At the PBEsol level, ordered Ga0.5Al0.5BN2 (Amm2, no. 38) (under biaxial strain of -1.5% in the (001) plane) (remark: without LO-TO splitting) shows an ω_max(Γ) of 959 cm^-1.
According to PBEsol, intermetallic NiAu2In (P4/mmm, no. 123) (remark: without LO-TO splitting) has an ω_max(Γ) of 175 cm^-1.
According to r2SCAN+D3(BJ), TiMoReS6 (titanium molybdenum rhenium sulfide) (Cm, no. 8) (pressure: 4.5 GPa) (remark: without LO-TO splitting) has an ω_max(Γ) of 441 cm^-1.
At the PBEsol level, Y2CN2O2 (P-3m1) (remark: without LO-TO splitting) shows an ω_max(Γ) of 2135 cm^-1.
At the PBEsol level, ordered MgS0.5Te0.5 (P3m1, no. 156) (-3% [0001] uniaxial strain) (remark: without LO-TO splitting) shows an ω_max(Γ) of 368 cm^-1.
At the PBEsol level, kesterite Ag2ZnSnTe4 (+2.25% biaxial strain in (001), no Poisson relaxation) (remark: without LO-TO splitting) shows an ω_max(Γ) of 166 cm^-1.
At the PET-OMat-S (machine-learned potential) level, CaAgGa2Si (calcium silver gallium silicide) (Imm2, no. 44) (remark: without LO-TO splitting) shows an ω_max(Γ) of 333 cm^-1.
According to PBEsol, Zr2Fe2Al (Immm) (remark: without LO-TO splitting) has an ω_max(Γ) of 351 cm^-1.
According to PET-OMat-S (machine-learned potential), NbIrCo2 (P4/mmm) (-0.8% biaxial strain in the (110) plane) (remark: without LO-TO splitting) has an ω_max(Γ) of 235 cm^-1.
According to r²SCAN, MgHf3C4 (magnesium hafnium carbide) (Pm-3m, no. 221) (remark: without LO-TO splitting) has an ω_max(Γ) of 561 cm^-1.
According to PBEsol, intermetallic MgTaRh2 (P4/mmm, no. 123) (remark: without LO-TO splitting) has an ω_max(Γ) of 292 cm^-1.
At the PET-MAD-S 1.6 (machine-learned potential) level, SrYLiSe3 (strontium yttrium lithium selenide) (Cmcm, no. 63) (remark: without LO-TO splitting) shows an ω_max(Γ) of 396 cm^-1.
At the r²SCAN level, Ag2Ga2SSe3 (C2) (+1.6% biaxial strain in the (001) plane) (remark: without LO-TO splitting) shows an ω_max(Γ) of 328 cm^-1.
According to r²SCAN, Pb7Si (lead silicide) (R3m, no. 160) (remark: without LO-TO splitting) has an ω_max(Γ) of 264 cm^-1.
When PtTe (R-3m) is measured, the highest zone-centre phonon is 185.1 cm⁻¹ (film, Raman). According to PBEsol, PtTe (platinum telluride) (R3m, no. 160) (remark: without LO-TO splitting) has an ω_max(Γ) of 198 cm^-1.
At the HSE06 level, intermetallic Ca2InSn (P4/mmm, no. 123) (remark: without LO-TO splitting) shows an ω_max(Γ) of 212 cm^-1.